{"compound": "orthorhombic TiW₄", "space_group": "Fmmm", "method": "PET-MAD-S 1.6 (machine-learned potential)", "lowest zone-center optical phonon frequency (negative if imaginary) [cm^-1]": 62.79}
{"compound": "orthorhombic SnO", "space_group": "Pmn2₁", "system": "isolated sheet, number of layers: 1", "method": "rev-vdW-DF2", "hole eff. mass (directional harmonic avg.) [mₑ]": 0.991}
{"compound": "β-NiAl", "system": "(110) facet, t_film = 12.0 Å", "method": "DFT-LDA", "surface formation energy [J/m^2]": 1.87}
{"compound": "LaAu", "space_group": "Pm-3m", "system": "(110) surface, 21.0 Å film", "method": "RPBE", "calculated E_g [eV]": 0.00}
{"compound": "Au", "system": "(111) facet, t_film = 21.6 Å", "method": "DFT-LDA", "near-Fermi-level density of states (DOS, window half-width ≈ 0.2 eV) [states/eV per atom]": 0.311}
{"compound": "monoclinic OsSbSe", "space_group": "P2₁/c", "system": "(001) facet, t_film = 5.9 Å", "method": "PET-OMat-S (machine-learned potential)", "surface formation energy [J/m^2]": 0.99}
{"compound": "tetragonal HfSiTe", "space_group": "P4/nmm", "system": "iodine substitutional on tellurium (ITe), substituted fraction x = 1/8", "method": "PBE+D3(BJ)", "near-Fermi-level density of states (DOS, window half-width ≈ 0.4 eV) [states/eV per atom]": 0.236}
{"compound": "AuCuSn2", "space_group": "P-3m1", "system": "(10-10) surface, 3.7 Å film", "method": "GGA-PBEsol", "near-Fermi-level density of states (DOS, window half-width ≈ 0.2 eV) [states/eV per atom]": 0.542}
{"compound": "monoclinic RbGeCl₃", "space_group": "P2₁/m", "system": "(100) facet, t_film = 5.5 Å", "method": "HSE06@PBE", "calculated direct gap E_g,dir [eV]": 4.912, "observed": "bulk RbGeCl3 (P21/m): optical gap = 3.9 eV (powder, UV-visible absorption edge)"}
{"compound": "monoclinic Ga₃AlSb₄", "space_group": "Cm", "system": "(010) facet, t_film = 10.8 Å", "method": "GGA-PBEsol", "surface formation energy [J/m^2]": 0.58}
{"compound": "cubic PdTe₂", "space_group": "Pa3̄", "system": "arsenic substitutional on tellurium (AsTe), substituted fraction x = 1/16", "method": "DFT-LDA", "calculated occupied-unoccupied gap [eV]": 0.000}
{"compound": "CdI2-type SnSe₂", "system": "isolated sheet, number of layers: 4", "method": "vdW-DF-cx", "cleavage energy [J/m^2]": 0.33}
{"compound": "BN", "system": "S substituting for N in a sheet, 1 in 16", "method": "DFT-LDA", "remark": "doubtful: it includes the strain energy of another functional's geometry", "substitution energy E_sub [eV]": 5.12}
{"compound": "trigonal Nb₆CN₂", "space_group": "P312", "method": "PET-MAD-S 1.6 (machine-learned potential)", "enthalpy of formation [eV atom⁻¹]": -0.91}
{"compound": "orthorhombic TaVNbWO₈", "space_group": "Imm2", "method": "GGA-PBE", "near-Fermi-level density of states (DOS, window half-width ≈ 0.4 eV) [states/eV per atom]": 0.352}
{"compound": "hexagonal TiS", "space_group": "P6̄m2", "system": "(112̄0) facet, t_film = 4.9 Å", "method": "DFT-LDA", "near-Fermi-level density of states (DOS, window half-width ≈ 0.2 eV) [states/eV per atom]": 1.032}
{"compound": "Hf₂S₂TeSe", "system": "isolated sheet", "method": "GGA-PBEsol", "remark": "doubtful: the cell and its end members may not have kept one structure", "alloy formation energy referenced to the corresponding HfSSe and HfSTe sheets [meV/atom]": 1.760}
{"compound": "Li2Mg4PtNi", "space_group": "R-3m", "system": "neutral Pt-on-Mg antisite (next to 4 Li, 1 Ni and 3 Pt), 32-atom cell", "method": "GGA-PBE", "near-Fermi-level density of states (DOS, window half-width ≈ 0.4 eV) [states/eV per atom]": 0.412}
{"compound": "Co", "system": "thin (0001)-oriented layer, approximately 8 Å thick, with Ni on the outermost Co sites", "method": "GGA-PBE", "electron work function [eV]": 4.93}
{"compound": "orthorhombic Zn₃SSe₂", "space_group": "Cmc2₁", "system": "(100) facet, t_film = 11.7 Å", "method": "GGA-PBEsol", "avg. NN distance r_NN [angstrom]": 2.345, "z_max − z_min of the slab's atomic positions [angstrom]": 10.10, "separation of the closest pair of atoms [angstrom]": 2.293}
{"compound": "CrSi2-type HfSn₂", "method": "r2SCAN meta-GGA", "near-Fermi-level density of states (DOS, window half-width ≈ 0.2 eV) [states/eV per atom]": 0.376}
{"compound": "rhombohedral BaSrTi₂O₆", "space_group": "R3m", "method": "GGA-PBE", "cell parameter a [angstrom]": 5.658, "c-axis length [angstrom]": 13.95}
{"compound": "rhombohedral InAl₃O₆", "space_group": "R3", "method": "GGA-PBEsol", "calculated maximum gap around the Fermi energy [eV]": 3.674, "calculated occupied-unoccupied gap [eV]": 3.674}
{"compound": "ScAl3C3", "space_group": "P63/mmc", "system": "neutral Al interstitial, 42-atom cell, from the pure elements", "method": "PET-OMat-S (machine-learned potential)", "formation enthalpy [eV]": 3.72}